At the TPSSh level, monoclinic InSH in Pm, No. 6 (+1% uniaxial strain parallel to [001]) shows a calculated smallest valence-to-conduction band gap at the same k-point of 2.442 eV. At the GW (G0W0@r2SCAN) level, monoclinic C2H6Zn in P2_1/c, No. 14 (external pressure of 4 GPa) shows a calculated smallest valence-to-conduction band gap at the same k-point of 6.526 eV. According to HSE06+D3, bcc Ar has a calculated smallest valence-to-conduction band gap at the same k-point of 10.19 eV. Experimentally, Ar (Fm-3m) has a band gap of 14.15 eV. At the r2SCAN meta-GGA level, trigonal MgPb3Sn2Te6 in P3m1, No. 156 shows a calculated smallest valence-to-conduction band gap at the same k-point of 0.684 eV. At the HSE06 hybrid DFT level, Au6Si2O7 in C2/m (remark: doubtful) shows a calculated smallest valence-to-conduction band gap at the same k-point of 0.661 eV. At the DFT-LDA level, monoclinic C6H4N2O4 in P2_1/c, No. 14 (external pressure of 3 GPa) shows a calculated smallest valence-to-conduction band gap at the same k-point of 2.189 eV. At the RS-DDH level, monoclinic C6H18Cl4P2Si in P2_1/c, No. 14 (external pressure of 1 GPa) shows a calculated smallest valence-to-conduction band gap at the same k-point of 7.090 eV. At the HSE06 hybrid DFT level, cubic Sr6N2BiAs in Fm-3m, No. 225 (with the lattice vectors of Sr6N2BiSb) shows a calculated smallest valence-to-conduction band gap at the same k-point of 1.125 eV. At the HSE06 hybrid DFT level, orthorhombic Ge3SeTe2 in Pmmn, No. 59 (-1.2% uniaxial strain parallel to [100]) shows a calculated smallest valence-to-conduction band gap at the same k-point of 0.679 eV. At the HSE06 hybrid DFT level, CsCuBr2I in I4/mmm (remark: doubtful) shows a calculated smallest valence-to-conduction band gap at the same k-point of 0.717 eV. According to HSE06+D3, GaAlS3 in Cmc21 (-0.75% biaxial strain in the (010) plane) has a calculated smallest valence-to-conduction band gap at the same k-point of 3.825 eV, a strain energy of 1.406 meV/atom and an average in-plane stress (tensile positive) of -1.446 GPa. According to DFT (PBEsol), MgZn5S4Se2 in P3m1 (at 4 GPa) has a calculated smallest valence-to-conduction band gap at the same k-point of 1.756 eV. At the DFT-LDA level, CsRbNaAs in P63mc (at 4 GPa) shows a calculated smallest valence-to-conduction band gap at the same k-point of 0.505 eV. According to HISS+SOC, triclinic C4H12F4O2S2Sn2 in P-1, No. 2 (external pressure of 1.5 GPa) has a calculated smallest valence-to-conduction band gap at the same k-point of 5.863 eV. According to GLLB-SC, trigonal ZrMo2S8 in P-3m1, No. 164 has a calculated smallest valence-to-conduction band gap at the same k-point of 1.233 eV. At the DFT (PBEsol) level, orthorhombic CsScTe2 in Ama2, No. 40 shows a calculated smallest valence-to-conduction band gap at the same k-point of 1.476 eV. According to HISS, AgGaS2 in R-3m (+0.75% shear strain between [11-20] and [1-100]) has a calculated smallest valence-to-conduction band gap at the same k-point of 2.793 eV. Measurements on unstrained AgGaS2 (I-42d) find a band gap of 2.56 eV. According to vdW-DF, monoclinic Ba2Si3O8 in C2/m, No. 12 has a calculated smallest valence-to-conduction band gap at the same k-point of 3.720 eV. According to r2SCAN+rVV10, monoclinic Bi2AlSbTe6 in Pm, No. 6 has a calculated smallest valence-to-conduction band gap at the same k-point of 0.855 eV. According to GW (G0W0@PBEsol), monoclinic GaAl4BP6 in Cm, No. 8 (+3% uniaxial deformation along [010], cell otherwise fixed) has a calculated smallest valence-to-conduction band gap at the same k-point of 1.787 eV. At the r2SCAN meta-GGA level, CsCdCl2Br in P4/mmm shows a calculated smallest valence-to-conduction band gap at the same k-point of 2.441 eV. At the rev-vdW-DF2 level, monoclinic PtSeS in Pm, No. 6 (ordered Pm structure with 50% unlike-atom pairs) (remark: doubtful: the gap is so narrow that the bands may be crossed or inverted) shows a calculated smallest valence-to-conduction band gap at the same k-point of 0.554 eV. At the LC-ωPBE level, rhombohedral LaAlP2O6 in R-3m, No. 166 (external pressure of 10 GPa) shows a calculated smallest valence-to-conduction band gap at the same k-point of 9.820 eV. At the r2SCAN+D3(BJ) level, triclinic C14H12N2O4 in P-1, No. 2 (external pressure of 6 GPa) shows a calculated smallest valence-to-conduction band gap at the same k-point of 2.269 eV.